With optB88-vdW, we obtain for Zr3Ir2PdAl3 (space group P-62m) an electronic DOS in a window of about ±0.2 eV centered on the Fermi energy of 0.423 states/eV per atom. With HISS, we obtain for a (001) film of Hf2IrPd (about 9 Å thick (on the ordered crystal's own axes), with Co for the outermost Ir) a work function of 3.87 eV. Calculations on rhombohedral Sn4MgTe5 (space group R-3m) with PET-MAD-S 1.6 (machine-learned potential) yield a formation energy of -0.41 eV per atom. With DFT (r2SCAN), we obtain for ZrTi7Se8 (space group Cm) a calculated bandgap energy of 0.00 eV. Calculations on tetragonal NiIr2Zr (space group P4/mmm) with DFT (r2SCAN) yield an electronic DOS in a window of about ±0.4 eV centered on the Fermi energy of 0.725 states/eV per atom. Calculations on the (001) surface of orthorhombic ordered Mg0.5Zn0.5S (space group Pnma) (13.7 Å thick layer) with PBEsol+D3(BJ) (remark: doubtful: it includes the strain energy of another functional's geometry) yield a surface energy γ of 0.87 J/m^2. Calculations on tetragonal RuTa5 (space group P4/mmm) with HSEsol+SOC yield an electronic DOS in a window of about ±0.2 eV centered on the Fermi energy of 0.587 states/eV per atom. Calculations on a sheet of Hf5S5Se3Te2 (space group Cm) (1 layer) with rVV10 yield a formation energy of -1.28 eV per atom. With MACE-MPA-0 (machine-learned potential), we obtain for Pb incorporated on the Mg sublattice in pyrite-type MgO2 (site fraction 1/16) an energy of substitution of 3.51 eV. With hybrid DFT (HSE06), we obtain for the (110) surface of cubic AlIrRuZr (space group F-43m) (6.6 Å thick layer) a work function of 4.25 eV. With hybrid DFT (HSE06), we obtain for Ra2MgSb2 (space group Ibam) an a of 7.609 angstrom, a length of lattice vector b of 14.70 angstrom and a cell parameter along the c axis of 7.200 angstrom. With DFT (r2SCAN), we obtain for a neutral Sn-on-Ge antisite (site 2 of 2) in orthorhombic ordered Sn0.5Ge0.2Si0.3 (space group Imm2) (30-site supercell) an electronic DOS in a window of about ±0.4 eV centered on the Fermi energy of 0.090 states/eV per atom. With DFT (PBEsol), we obtain for N incorporated on the O sublattice (4-fold site) in monoclinic LaSbO4 (space group C2/c) (site fraction 1/16) an a of 7.208 angstrom, a length of lattice vector b of 11.25 angstrom, a cell parameter along the c axis of 5.137 angstrom, a mean distance between the dopant and its 2 nearest neighbours of 2.086 angstrom and a relative change in volume per atom of 0.743 %. Calculations on the (11-20) surface of rhombohedral CoRh4 (space group R-3m) (7.9 Å thick layer) with DFT (PBEsol) yield a calculated bandgap energy of 0.00 eV. With DFT (PBEsol), we obtain for the (110) surface of tetragonal W3VTa2 (space group P4/mmm) (8.9 Å thick layer) an electronic DOS in a window of about ±0.2 eV centered on the Fermi energy of 0.898 states/eV per atom. Calculations on the (11-20) surface of Zr2Ni3Sn2 (space group R3m) (4.3 Å film) with hybrid DFT (HSE06) yield a calculated bandgap energy of 0.00 eV. Calculations on the neutral Ta vacancy in tetragonal Au5Ta (space group P4/mmm) (24-atom supercell, Au-rich conditions) with PET-OMat-S (machine-learned potential) yield an energy of formation of 0.96 eV. With DFT (r2SCAN), we obtain for BaCuCrS3 (space group P21/m) a CBM effective mass of 0.55 m_0. With rVV10, we obtain for tetragonal NiCrBaAs2 (space group I-4m2) an electronic DOS in a window of about ±0.4 eV centered on the Fermi energy of 0.590 states/eV per atom, a degree of spin polarisation around EF of 24.15 % and a maximum spin magnetic moment on a single atom of 2.120 μ_B. Calculations on Pd3Zn2Al2 (space group R-3m) with DFT (PBEsol) yield an atomic volume of 15.0 Å3/atom. With MACE-MPA-0 (machine-learned potential), we obtain for orthorhombic Zn3Au2 (space group Fdd2) an atomic volume of 15.9 Å3/atom. In experiments on InP (P63mc), the band gap is 1.42 eV (nanostructure, 300 K, photoluminescence). With WC, we obtain for Li incorporated on the In sublattice in wurtzite InP (site fraction 1/18) a calculated largest gap near EF of 0.765 eV and a calculated highest occupied to lowest unoccupied eigenvalue gap of 0.000 eV. Calculations on Sc substituting for Zr in a sheet of ZrTiSe2Te2 (1 in 12) with DFT (PBEsol) (remark: doubtful) yield a net spin magnetisation per cell of 1 μ_B. Calculations on rhombohedral InSc3Si4O14 (space group R-3m) with SevenNet-0 (machine-learned potential) (remark: doubtful: the cell and its end members may not have kept one structure) yield an excess enthalpy over a mechanical mixture of Fd-3m In2Si2O7 and Fd-3m Sc2Si2O7 of 4.167 meV per atom. With hybrid DFT (HSE06), we obtain for the neutral O vacancy (next to 2 Ta) in trigonal Ta2ScK3O9 (space group P-3m1) (30-site supercell) an electronic DOS in a window of about ±0.4 eV centered on the Fermi energy of 0.292 states/eV per atom. Calculations on α-PtTi with DFT (r2SCAN) yield an electronic DOS in a window of about ±0.2 eV centered on the Fermi energy of 0.860 states/eV per atom and a Fermi-surface average of vF of 3.774 10⁵ m/s. With DD-RSH-CAM, we obtain for Ba2Ta2O7 (space group C2/m) a calculated largest gap near EF of 7.733 eV and a calculated highest occupied to lowest unoccupied eigenvalue gap of 7.733 eV. With SG4, we obtain for the (10-10) surface of hexagonal Pt2IrY3Mg3 (space group P-62m) (6.3 Å thick layer) (remark: doubtful) an electronic DOS in a window of about ±0.2 eV centered on the Fermi energy of 0.690 states/eV per atom. Calculations on a neutral Cu interstitial in Ga3Al2P3Sb2 (space group Cm) (30-atom cell, from the pure elements) with DFT (PBEsol) yield an energy of formation of 1.60 eV. With DFT (r2SCAN), we obtain for trigonal AlMoNb2C2 (space group P3m1) an a of 3.089 angstrom and a cell parameter along the c axis of 19.02 angstrom. With vdW-DF3-opt2, we obtain for the (100) surface of tetragonal ZrPdSb2 (space group P4/nmm) (8.5 Å thick layer) (remark: doubtful: it includes the strain energy of another functional's geometry) a surface energy γ of 1.13 J/m^2. With HSEsol, we obtain for the neutral Zn vacancy in tetragonal Zn4Cu2Mg (space group I4/mmm) (28-site supercell) an electronic DOS in a window of about ±0.4 eV centered on the Fermi energy of 0.241 states/eV per atom.